formula & space group & functional & V/N [Å3/atom] & experimental value \\
\hline
tetradymite-type Bi2Se2Te & - & r²SCAN+rVV10 & 30.9 & volume 29.43 Å³/atom (diffraction) \\
Sc2Fe2Si2C & C2/m & DFT (r2SCAN) & 13.6 & - \\
F6Li2V & P4_2/mnm, no. 136 & r²SCAN+U & 10.3 & - \\
N3Sc3Zr & I-43m, no. 217 & DFT (r2SCAN) & 13.3 & - \\